Simulation summary

Crystal	Space group	System	measured	Theory	Remark	Result
GaP2	#205	using the SiP2 cell parameters	-	PBEsol	-	electron-phonon interaction constant lambda 0.455; electronic MFP λe (T = 300 K) 7.568 nm
NiRh4Al5	#83	-	-	MACE-MPA-0 (machine-learned potential)	doubtful: the cell is unstable against strain in DFT	bulk modulus 194 GPa
B4PAsSb2	#38	-	-	r²SCANh	-	computed Eg 1.31 eV
Al3As2Sb	#156	-	-	SCAN+rVV10	-	electron band mass 0.32 m_0
BaNiZnH6	P-6m2	-	-	r2SCAN	-	average DOS within approximately ±0.2 eV of the Fermi level 0.097 states/eV per atom
CsLi2CeCl6	R-3	-	-	MACE-MPA-0 (machine-learned potential)	-	bulk modulus 12 GPa
CaRu2P2	#139	-	-	PBEsol	-	average DOS within approximately ±0.4 eV of the Fermi level 0.322 states/eV per atom; shear modulus (VRH average) 91.47 GPa; isotropic Young's modulus in the Voigt–Reuss–Hill (VRH) scheme 220.6 GPa; c11 312.8 GPa; c12 117.8 GPa; c13 57.93 GPa
ZrTiTa2Mo6	Amm2	-	-	r²SCAN+SOC	-	average DOS within approximately ±0.2 eV of the Fermi level 0.834 states/eV per atom
CaPtSe6	#2	-	-	r2SCAN	-	shear modulus (VRH average) 9.07 GPa; isotropic Young's modulus in the Voigt–Reuss–Hill (VRH) scheme 22.75 GPa; νH 0.255; polycrystalline longitudinal elastic wave velocity vl 2.367 km s⁻¹; transverse elastic wave velocity in the polycrystal 1.358 km s⁻¹
TiNb2Rh3	#123	-	-	SevenNet-l3i5 (machine-learned potential)	-	bulk modulus 222 GPa
NbW3MoC5	#156	-	-	PBEsol	-	average volume per atom 10.4 A^3/atom
CuO	P42/mmc	-0.8% uniaxial strain along [100]	unstrained CuO (C2/c): volume 10.13 Å³/atom (diffraction)	TM	-	average volume per atom 10.8 A^3/atom
ZrGe2 (zirconium digermanide)	#70	-	-	MGGAC	-	average DOS within approximately ±0.2 eV of the Fermi level 0.310 states/eV per atom
NaCl-type strontium monoxide	-	-	highest zone-centre phonon 227 cm⁻¹ (infrared dielectric response)	LDA	without LO-TO splitting	maximum zone-center phonon frequency (no LO-TO splitting) 220 1/cm
AlLaNi2As2	#164	-	-	LDA (VWN)	-	average DOS within approximately ±0.2 eV of the Fermi level 0.151 states/eV per atom
MgTiPtZn	#216	-	-	PBEsol	-	average DOS within approximately ±0.2 eV of the Fermi level 0.484 states/eV per atom; average band velocity magnitude at EF 2.909 10⁵ m/s; shear modulus (VRH average) 53.02 GPa; isotropic Young's modulus in the Voigt–Reuss–Hill (VRH) scheme 140.5 GPa; c11 164.9 GPa; c12 118.6 GPa